Calculated properties

[GGA-PBEsol] BaCrF6 [Fm-3m], spins parallel: average volume per atom = 21.0 Å3/atom; vs experiment: BaCrF6 (R-3m): volume = 13.83 Å³/atom (diffraction)
[AM05] rhombohedral AlAs5In6Sb2 [R3m]: calculated E_gap = 0.00 eV
[r2SCAN+rVV10] hexagonal MoSe6V2 [P-6m2], uniaxially strained by +1% along [11-20]: largest on-site spin moment = 1.131 μB, ΔE vs. the undeformed cell = 0.864 meV per atom, uniaxial normal stress (compression negative) = 1.329 GPa
[r²SCAN] tetragonal europium disilicide [I4_1/amd]: net magnetization = 2.30 μB/atom
[SevenNet-0 (machine-learned potential)] cubic GaNb6Pb [Pm-3]: lowest zone-center optical phonon frequency (negative if imaginary) = 92.27 1/cm
[LDA] tetragonal PdPtSb2Yb2 [P-4m2]: calculated E_gap = 0.00 eV
[HSE] tetragonal F6MoPb [I4/m]: net magnetization = 0.25 μB/atom
[rev-vdW-DF2] Sn2SeTe [Cm], -1% uniaxial strain along [100]: reciprocal of the direction-averaged inverse hole effective mass = 0.120 mₑ, ΔE vs. the undeformed cell = 0.545 meV per atom, uniaxial normal stress (compression negative) = -0.553 GPa
[rVV10] C16H11ClO [P1], +2.25% uniaxial strain along [010], other dimensions held: reciprocal of the direction-averaged inverse hole effective mass = 2.779 mₑ, ΔE vs. the undeformed cell = 0.344 meV per atom, uniaxial normal stress (compression negative) = 0.481 GPa
[rev-vdW-DF2] rhombohedral BiScSeTe2 [R-3m]: E_f = -0.80 eV atom⁻¹
[r²SCAN] SrNbNO2 [P4/mmm]: calculated smallest valence-to-conduction band gap at the same k-point = 0.236 eV; vs experiment: SrNbNO2 (perovskite, I4/mcm): band gap = 1.8 eV (powder, UV-vis diffuse reflectance spectroscopy)
[HSE03] Zr4GaSiC2 [P-6m2]: electronic DOS in a window of about ±0.2 eV centered on the Fermi energy = 0.302 states/eV per atom
[mBEEF] AuAlSe2 [I-42d]: reciprocal of the direction-averaged inverse hole effective mass = 0.283 mₑ
[HSE06+D3] hexagonal FI2La [P6_3/mmc]: calculated E_gap = 3.76 eV
[GGA-PBEsol] tetragonal lanthanum oxyfluoride: calculated E_gap = 4.61 eV
[GGA-PBEsol] tetragonal HfN8Si5 [I-4] (remark: doubtful): reciprocal of the direction-averaged inverse hole effective mass = 2.041 mₑ
[r²SCAN] trigonal HfMo2N4V [P3m1], (0001) plane strained biaxially by +1%, remaining dimensions unchanged: ΔE vs. the undeformed cell = 4.046 meV per atom, average in-plane stress (tensile positive) = 6.505 GPa
[HISS] Ta8Sn [I4/mmm]: electronic DOS in a window of about ±0.2 eV centered on the Fermi energy = 0.729 states/eV per atom
[GLLB-SC] In3Ga2AlP6 [Pm], at 6 GPa: electron effective mass m* = 0.38 mₑ
[rev-vdW-DF2] monoclinic SbSe2 [C2/m], initialized in the C2 phase: ΔE relative to C2/m = 0.27 meV per atom
[r²SCAN] HfRu5Al4 [P4/mmm], at 5 GPa: electronic DOS in a window of about ±0.2 eV centered on the Fermi energy = 0.711 states/eV per atom
[r²SCAN] orthorhombic Br2Cl2Li2Mg [Cmmm]: average volume per atom = 21.6 Å3/atom
[HSE06+D3] monoclinic magnesium metagermanate [P2_1/m], at 3 gigapascals: calculated smallest valence-to-conduction band gap at the same k-point = 5.357 eV; vs experiment: MgGeO3 (Pbca) at ambient pressure: optical gap = 5.68 eV (polycrystal, 295 K, diffuse reflectance)
[GGA-PBEsol] tetragonal Cu2MnPt [P4/mmm]: C12 = 154.2 GPa, C13 = 149.2 GPa, C33 = 225.8 GPa, C44 = 106.2 GPa, largest on-site spin moment = 3.807 μB, orbital magnetic moment μ_L of the most magnetic species = 0.010 μB
[HISS] Ta5Cr3 [P4/mmm], on the lattice of Ta5Mo3: calculated E_gap = 0.00 eV
[GGA-PBEsol] tetragonal Ag2CuTa [P4/mmm]: E_f = 0.21 eV atom⁻¹
[optB88-vdW] monoclinic Br2GaI [C2/m] (remark: doubtful: it includes the strain energy of another functional's geometry): E_f = -1.05 eV atom⁻¹
[LDA] AgF2H [R-3m], +2% biaxial strain in the (0001) plane, other dimensions held (remark: doubtful): reciprocal of the direction-averaged inverse hole effective mass = 4.877 mₑ
[HSE] hexagonal CoGeTi [P6_3mc]: average volume per atom = 13.6 Å3/atom
[PET-OMat-S (machine-learned potential)] tetragonal Co3Fe2PtRe4 [P4mm]: lowest zone-center optical phonon frequency (negative if imaginary) = 65.94 1/cm
[GGA-PBEsol] orthorhombic Cu6GeSi [Pmm2], uniaxially strained by -2% along [100]: calculated E_gap = 0.00 eV
[GGA-PBEsol] tetragonal gadolinium niobate [I4_1/a], +1.2% (001) biaxial strain: a = 5.283 Å, c-axis length = 10.93 Å, crystallographic density D_x = 6.840 g/cm³, average nearest-neighbor distance = 1.960 Å, shortest bond length from Nb to its first coordination sphere = 1.876 Å, largest Nb–ligand distance in the first coordination shell = 1.876 Å